| compound | space group | experiment | theory | remark | result |
|---|---|---|---|---|---|
| Bi$_{4}$Pb$_{7}$Se$_{13}$ | C2/m | volume 28.43 Å³/atom (100 K, diffraction) | HSE06 | - | volume 30 A^3/atom |
| fcc platinum | - | volume 15.09 Å³/atom (diffraction) | rVV10 | - | volume 16 A^3/atom |
| tungsten oxytetrachloride | I4 | - | LDA | - | calculated minimum direct energy gap 1.82 eV |
| antimony pentoxide | C2/c | formation enthalpy -230 kcal/mol (298 K) | PBEsol | - | heat of formation -1.3 eV/atom |
| wurtzite cadmium selenide | - | volume 28.05 Å³/atom (diffraction) | r²SCAN | - | volume 29 A^3/atom |
| alpha-beryllium hydride | - | - | vdW-DF2 | - | shear modulus (isotropic average) 23.3 GPa; polycrystalline Young's modulus E 53.0 GPa; Poisson coefficient ν in the isotropic approximation 0.136; stiffness matrix element C11 42.5 GPa; stiffness matrix element C12 1.2 GPa; stiffness matrix element C13 2.6 GPa |
| α-titanium(III) oxide | - | - | PBE | - | net magnetic moment μ 0.0 Bohr magnetons per atom |
| CoSn-type PbRh | - | a = 5.678, c = 4.428 Å (diffraction) | SCAN | - | length of lattice vector a 5.678 Å; c lattice constant 4.452 Å |
| Mn3O4 | I41/amd | highest zone-centre phonon 660 cm⁻¹ (tetragonal spinel, single crystal, 300 K, Raman scattering) | PBE+D3 | D3 may have made this false; without LO-TO splitting | top zone-centre optical mode 594 cm^-1 |
| indium(III) bromide | C2/m | formation enthalpy -428.9 kJ/mol (298 K) | vdW-DF3-opt2 | - | heat of formation -0.8 eV/atom |
| Ca2CuO3 | Immm | - | RPBE | - | bulk modulus K 99 GPa |
| full-Heusler Ni$_{2}$SnTi | - | a = 6.09 Å (L2_1) | B3LYP | - | length of lattice vector a 6.134 Å |
| A15 V3Si | Pm-3n | volume 13.03 Å³/atom (diffraction) | revPBE+D3 | - | volume 12 A^3/atom |
| CdCsSe$_{3}$Sm | Cmcm | - | revTPSS | - | heat of formation -1.4 eV/atom |
| Heusler GaNbNi$_{2}$ | - | a = 5.956 Å (experimental value quoted from Waki et al.) | rev-vdW-DF2 | - | length of lattice vector a 5.957 Å |
| bismuth telluroiodide | P3m1 | - | r2SCAN0 | the highest of several in any direction | ω$_{LO}$(Γ) 159 cm^-1 |
| rock-salt barium selenide | Fm$\bar{3}$m | volume 35.94 Å³/atom (diffraction) | B3LYP | - | volume 38 A^3/atom |
| filled skutterudite Fe$_{4}$CeP$_{12}$ | - | optical gap 0.23 eV (filled skutterudite, optical) | revPBE+D3 | - | calculated minimum direct energy gap 0.56 eV |
| sulvanite (Cu$_{3}$S$_{4}$V) | - | - | PBE0 | the highest polar mode's | zone-centre transverse optical phonon frequency 465 cm^-1 |
| BiLaPd | F$\bar{4}$3m | - | HSE06+D3 | - | stiffness matrix element C33 161 GPa; stiffness matrix element C44 37.7 GPa; stiffness matrix element C66 37.7 GPa |
| magnesium orthoborate | Pnnm | refractive index 1.6748 (kotoite, orthorhombic, at 589 nm, greatest principal value) | PBE | of the electrons alone, at long wavelengths | refractive index n 1.70; double refraction 0.0231 |
| zircon-type gadolinium vanadate | - | bulk modulus 114.6 GPa (powder, ultrasonic measurements) | LDA | - | bulk modulus K 145 GPa |
| CuNb3O8 | P21/c | volume 11.67 Å³/atom (diffraction) | r²SCAN | - | volume 12 A^3/atom |
| zircon-type lutetium phosphate | - | formation enthalpy -1956 kJ/mol (powder, 298.15 K, oxide-melt solution calorimetry) | PBE0 | - | heat of formation -3.1 eV/atom |